When Zr3C (space group P63/mmc) is calculated with r2SCAN, the bulk resistivity at room temperature is 38 μΩ cm.
We ran PBEsol on PtOsO₄ (space group Cmmm) and found that its bulk resistivity at room temperature is 93 μΩ cm.
We ran r2SCAN on BaPtP (space group P213) and found that its bulk resistivity at room temperature is 136 μΩ cm.
When La₂PI (space group R-3m) is calculated with r2SCAN, the bulk resistivity at room temperature is 43 μΩ cm.
We ran r2SCAN on Zr4C3O (space group Pm-3m) and found that its bulk resistivity at room temperature is 21 μΩ cm.
When YNi₂P₂ (space group I4/mmm) is calculated with PBEsol, the bulk resistivity at room temperature is 16 μΩ cm.
We ran r2SCAN on ThTc₂Si₂ (space group I4/mmm) and found that its bulk resistivity at room temperature is 39 μΩ cm.
We ran PBEsol on MgHf₂RuRh₂ (space group P4/mmm) and found that its bulk resistivity at room temperature is 22 μΩ cm.
We ran r2SCAN on Ti₃AlH (space group Pm-3m) and found that its bulk resistivity at room temperature is 75 μΩ cm.
We ran r2SCAN on MgPdAl (space group Cmcm) and found that its bulk resistivity at room temperature is 11 μΩ cm.
We ran r2SCAN on Hf₃HgB₄ (space group P-6m2) and found that its bulk resistivity at room temperature is 10 μΩ cm.
We ran PBEsol on Li2NiSi (space group F-43m) and found that its bulk resistivity at room temperature is 7 μΩ cm.
When YPd₂BeSi (space group I4mm) is calculated with PBEsol, the bulk resistivity at room temperature is 27 μΩ cm.
We ran PBEsol on YbGa (space group Pm-3m) and found that its bulk resistivity at room temperature is 18 μΩ cm.
We ran PBEsol on Sr2Cu2Br (space group P-6m2) and found that its bulk resistivity at room temperature is 17 μΩ cm.
We ran r2SCAN on W₃SiP₂ (space group P-62m) and found that its bulk resistivity at room temperature is 18 μΩ cm.
We ran r2SCAN on CaYCdIn (space group F-43m) and found that its bulk resistivity at room temperature is 20 μΩ cm.
We ran r2SCAN on eta-Ti₃N₂ and found that its bulk resistivity at room temperature is 42 μΩ cm.
When Sc₃Ru₃SiAs₂ (space group P-62m) is calculated with r2SCAN, the bulk resistivity at room temperature is 20 μΩ cm.
When TiP-type zirconium monoarsenide is calculated with PBEsol, the bulk resistivity at room temperature is 31 μΩ cm. When it is measured, the resistivity is 393 μΩ cm (powder, 300 K, four-lead).
When Sc₃SnB (space group Pm-3m) is calculated with r2SCAN, the bulk resistivity at room temperature is 56 μΩ cm.
We ran r2SCAN on Na2PdH2 (space group I4/mmm) and found that its bulk resistivity at room temperature is 37 μΩ cm.
When NaCl-type scandium monosulphide is calculated with r2SCAN, the bulk resistivity at room temperature is 33 μΩ cm. In experiments on it, the resistivity is 20 μΩ cm (300 K).
When YbGaAl (space group P-3m1) is calculated with r2SCAN, the bulk resistivity at room temperature is 17 μΩ cm.